Simulation summary

Cu1 Nb4 Se6 Te2 (No. 12) by r2SCAN -> formation energy per atom -0.80 eV atom⁻¹
Li1 Ni3 O4 (No. 221) by r2SCAN+U -> formation energy per atom -1.31 eV atom⁻¹
In1 O4 Ru1 (No. 109) by r2SCAN -> compression modulus 198 GPa
Ca1 Cl3 Tl1 (No. 62) by r2SCAN+rVV10 -> net magnetic moment μ 0.00 μB per atom
C2 O6 Ti1 (No. 14) by HSE06 -> calculated bandgap 3.53 eV
Bi1 Hf15 N8 (No. 44) by r2SCAN -> average volume per atom 15.7 Å3/atom
Ti3SiN (Cmcm) by LDA -> crystallographic density Dx 4.95 g/cm³, signed distance to the hull of all other phases (positive above) -45 meV/atom, total DOS at the Fermi energy 0.45 per eV per atom
Mg1 N2 Zr1 (No. 194) by HSE06 -> calculated bandgap 1.09 eV
Sc2TiO5 (Cmcm) by the study of doping limits (r2SCAN, against HSE06's band edges) -> p-type pinning level E_pin − E_VBM 2.40 eV, depth of the n-type pinning level below the bottom of the conduction band 0.62 eV
MgH2 (Pbca) by r2SCAN -> compression modulus 54 GPa [expt.: bulk modulus = 49.8 GPa (AuSn2 type)]
Al5 Co6 Ta1 (No. 65) by r2SCAN -> average volume per atom 12.0 Å3/atom
Mn1 Ta8 (No. 139), (3 0 1) face by r2SCAN -> E_vac − EF 4.74 eV
Mn5Co2 (R-3m) by r2SCAN -> compression modulus 115 GPa
Sr2Zn3O5 (Immm) by HSE06 -> calculated direct gap Eg^dir 2.63 eV, calculated Eg^SOC 2.00 eV, crystallographic density Dx 5.78 g/cm³, signed distance to the hull of all other phases (positive above) 95 meV/atom
O1 P2 Zr6 (No. 12), fluorine interstitial (F_i) by r2SCAN -> F binding energy (one added atom) 3.91 eV, change in cell volume induced by one extra fluorine atom 3.3 Å^3, net cell magnetic moment change ΔM for one added F atom 0.00 μB
Ag1 Rb1 Sn3 (No. 107) by r2SCAN+rVV10 -> crystallographic density Dx 6.32 g/cm³, signed distance to the hull of all other phases (positive above) 11 meV/atom, cohesive energy Ec 3.06 eV atom⁻¹, total DOS at the Fermi energy 0.38 per eV per atom
Zn3WN4 (Pmn21) by G0W0 with spin-orbit coupling -> calculated bandgap 3.82 eV [expt.: band gap = 4.0 eV (powder, diffuse reflectance)]
cubic NiP2 (No. 205) by r2SCAN -> elastic shear modulus 119 GPa, E 285 GPa
grumiplucite (Bi2HgS4) by r2SCAN+rVV10 -> crystallographic density Dx 6.99 g/cm³, signed distance to the hull of all other phases (positive above) -11 meV/atom, cohesive energy Ec 3.00 eV atom⁻¹ [expt.: density = 7.02 g/cm³ (grumiplucite, calculated from X-ray cell)]
Al1 As1 Ga1 P1 (No. 160), (01-15) face by r2SCAN+rVV10 (remark: may be polar) -> γ_surf 1.25 J m-2
NaCu2Ga (R-3m) by r2SCAN -> formation energy per atom -0.03 eV atom⁻¹
PrNiBi2 (P4/nmm) by r2SCAN (remark: 4f levels left out) -> calculated bandgap 0.00 eV
Be8 Bi1 Sb15 Si8 (No. 5) by HSEsol -> net magnetic moment μ 0.00 μB per atom
As2 Ba3 O8 (No. 166) by r2SCAN+rVV10, for its lowest face -> surface formation energy per unit area 0.67 J m-2, ionization potential of the surface 4.89 eV
K4 O10 U3 (No. 139) by r2SCAN -> volume increase of the Li-filled structure relative to the unfilled host 8.0 %, average Li insertion potential vs. Li metal 1.15 V, average binding energy Eb of Li inserted into the lattice voids 1.15 eV, lithium uptake in atoms per formula unit 1, energy above competing phases after full Li insertion 33 meV/atom
Pt8 Zr1 (No. 139) by r2SCAN+rVV10 -> net magnetic moment μ 0.00 μB per atom
Mo1 Sb2 Se1 (No. 14) by r2SCAN -> elastic shear modulus 29 GPa, E 73 GPa
Bi1 Cl1 F3 Rb1 (No. 61) by r2SCAN -> average volume per atom 20.2 Å3/atom
β-PbO (Pbcm) by HSE06+D3 -> calculated direct gap Eg^dir 3.20 eV, calculated Eg^SOC 2.83 eV, crystallographic density Dx 10.02 g/cm³, signed distance to the hull of all other phases (positive above) 10 meV/atom [expt.: band gap = 2.7 eV (at an unstated temperature), density = 9520 kg/m³ (massicot, β); PbO (P4/nmm): smallest direct gap = 2.84 eV (300 K, optical absorption)]
Ga2 Ir1 Ni5 (No. 55) by r2SCAN -> crystallographic density Dx 11.08 g/cm³, signed distance to the hull of all other phases (positive above) 22 meV/atom, cohesive energy Ec 4.76 eV atom⁻¹, total DOS at the Fermi energy 0.66 per eV per atom
CaPd2Ag (I4/mmm) by r2SCAN -> net magnetic moment μ 0.00 μB per atom
Ir1 Mg2 Sn1 (No. 216) by r2SCAN -> crystallographic density Dx 8.62 g/cm³, signed distance to the hull of all other phases (positive above) 196 meV/atom, cohesive energy Ec 3.71 eV atom⁻¹, total DOS at the Fermi energy 0.32 per eV per atom